- TiPtCuAl<sub>3</sub> (space group Amm2), (010)-oriented surface, film 7.4 angstroms in thickness: PBE (remark: doubtful: it includes the strain energy of another functional's geometry) surface energy per unit area 1.75 J/m²
- TiWN2 (space group Cm), neutral Ti vacancy (site 1 of 2), 24-atom cell, from the pure elements: PBE E<sub>f</sub> 3.28 eV
- La<sub>2</sub>AuZn (space group P4/mmm), (110)-oriented surface, film 5.4 angstroms in thickness: PET-OMat-S (machine-learned potential) surface energy per unit area 0.67 J/m²
- NbMoS3Se (space group P3m1), Cl substituting for Se, 1 in 4: LDA average DOS within approximately ±0.4 eV of the Fermi level 0.285 states/eV per atom
- Mo2SeTe3 (space group P3m1), neutral Te vacancy (site 3 of 3), 24-atom cell: r2SCAN (remark: doubtful) total magnetic moment per cell 0.125 μ_B, maximum site-projected spin moment 0.048 μ_B
- SnCSi6 (space group R3m), (11-20) surface, 7.5 Å film: LDA (remark: doubtful: it includes the strain energy of another functional's geometry) surface energy per unit area 1.03 J/m²
- ordered Sn<sub>0.5</sub>Ge<sub>0.5</sub>O<sub>2</sub>, (100) slab, approximately 10 Å in thickness, {110}-oriented in the parent tetragonal frame, tellurium in place of the outermost oxygen: LDA WF 4.89 eV
- Al3In3Ga2P2As6 (space group Pm): PBEsol hole conductivity effective mass (directional harmonic mean) 0.144 m_e, mixing enthalpy with respect to Pm In<sub>3</sub>GaPAs<sub>3</sub> and Pm Al<sub>3</sub>GaPAs<sub>3</sub> 7.538 meV per atom
- Sc<sub>2</sub>Ge<sub>2</sub>SeS<sub>4</sub> (space group P3m1): HSE06 (remark: doubtful: it includes the strain energy of another functional's geometry) mixing enthalpy with respect to P-3m1 Sc<sub>2</sub>Ge<sub>2</sub>Se<sub>5</sub> and P-3m1 Sc<sub>2</sub>Ge<sub>2</sub>S<sub>5</sub> 18.83 meV per atom
- InGaAlAs<sub>3</sub> (space group Imm2): r2SCAN (remark: doubtful: it includes the strain energy of another functional's geometry) enthalpy of formation -0.48 eV per atom
- CoNi (space group P-6m2), (11-20) surface, 7.3 Å film: r2SCAN WF 4.34 eV
- WIrO<sub>4</sub> (space group Cmmm), (100)-oriented surface, film 6.5 angstroms in thickness: r2SCAN calculated band-gap energy 0.00 eV
- β-Si3N4 (space group P63/m): revPBE+D3(BJ) mean atomic volume 10.3 Å3/atom [measured: volume 10.39 Å³/atom (150 K, diffraction)]
- ZrNb<sub>3</sub>B<sub>8</sub> (space group P6/mmm), neutral native boron interstitial (B<sub>i</sub>), 24-atom cell, chemical potentials of the pure elements: r2SCAN E<sub>f</sub> 6.21 eV
- L10 AuAg (space group P4/mmm), (101) surface, 14.4 Å film: PBEsol WF 4.93 eV
- tetragonal Mo<sub>5</sub>Si<sub>3</sub> (space group I4/mcm), indium at the silicon position (In<sub>Si</sub>) (next to 8 Mo and 2 Si), 16.7% In-doped: PBE average DOS within approximately ±0.4 eV of the Fermi level 0.593 states/eV per atom
- ZnSnO<sub>3</sub> (space group C2/m), (001)-oriented surface, film 17.7 angstroms in thickness: PBE+D3(BJ) ionization potential 7.46 eV
- SnBi (space group I-4m2): PBE mean atomic volume 31.7 Å3/atom
- SnGePI (space group Pmn2<sub>1</sub>), two-dimensional structure, 2-layer: rev-vdW-DF2 (remark: doubtful: the k-points may have missed a band edge, or a crossing of bands) calculated band-gap energy 1.02 eV
- zinc blende CdS, (110)-oriented surface, film 16.8 angstroms in thickness: LDA EA 4.55 eV [measured: CdS (P63mc): electron affinity 4.5 eV]
- Co<sub>3</sub>NiSi<sub>8</sub> (space group P-1), arsenic at the silicon position (As<sub>Si</sub>) (next to 2 Co and 2 Ni), substitution level 1/24: PBEsol average DOS within approximately ±0.4 eV of the Fermi level 0.251 states/eV per atom
- In<sub>2</sub>AlSb<sub>2</sub>As (space group P3m1), (11-20)-oriented surface, film 11.1 angstroms in thickness: PBE+D3(BJ) calculated band-gap energy 0.72 eV
- W<sub>3</sub>Ge<sub>2</sub>Si<sub>4</sub> (space group C2/m), (100)-oriented surface, film 17.9 angstroms in thickness: PBEsol mean nearest-neighbor separation 2.536 Å, separation of the film's two opposite outermost atomic planes 17.34 Å, closest atom–atom distance 2.344 Å
- E-phase TiNiSi, (001)-oriented surface, film 13.9 angstroms in thickness: PBEsol surface energy per unit area 2.94 J/m²
- PtAu<sub>3</sub> (space group C2/m), (010)-oriented surface, film 5.7 angstroms in thickness: PBEsol mean nearest-neighbor separation 2.723 Å, separation of the film's two opposite outermost atomic planes 4.131 Å, closest atom–atom distance 2.696 Å
- SnSi<sub>3</sub>GeC<sub>5</sub> (space group C222<sub>1</sub>): r2SCAN mixing enthalpy with respect to I-4m2 SnSi<sub>4</sub>C<sub>5</sub> and I-4m2 SnGe<sub>4</sub>C<sub>5</sub> 4.241 meV per atom
- PdNiSi2 (space group P21): PBEsol lattice constant a 4.502 Å, unit-cell edge length b 4.822 Å, lattice parameter c 4.658 Å, mass per unit volume 7.275 g/cm3, mean nearest-neighbor separation 2.402 Å, β (conventional cell) 92.34 °
- ordered Ta<sub>0.5</sub>Nb<sub>0.5</sub>N (space group P-6m2), neutral niobium vacancy defect (Vac<sub>Nb</sub>), supercell of 36 atoms: PBEsol average outward movement of the atoms coordinating the defect site 0.105 Å, largest displacement of a host atom 0.157 Å
- LiPt<sub>2</sub>Sn (space group P6<sub>3</sub>/mmc), nickel at the lithium position (Ni<sub>Li</sub>), substitution level 1/8: PET-OMat-S (machine-learned potential) substitution energy 1.41 eV
- Bi3SbTe6 (space group Cm), sheet, 2 layers: LDA calculated E<sub>g</sub> (direct) 0.525 eV
- ordered Mg<sub>0.6</sub>Zn<sub>0.4</sub>O (space group I4/mmm): r2SCAN calculated widest gap in the density of states around E<sub>F</sub> 2.901 eV, calculated HOMO-LUMO energy gap ΔE<sub>HL</sub> 2.901 eV
- AlGa3PBi2Sb (space group Cm): PBEsol+D3 (remark: doubtful: it includes the strain energy of another functional's geometry) mixing enthalpy with respect to I-42m Ga<sub>4</sub>PBi<sub>2</sub>Sb and I-42m Al<sub>4</sub>PBi<sub>2</sub>Sb 2.853 meV per atom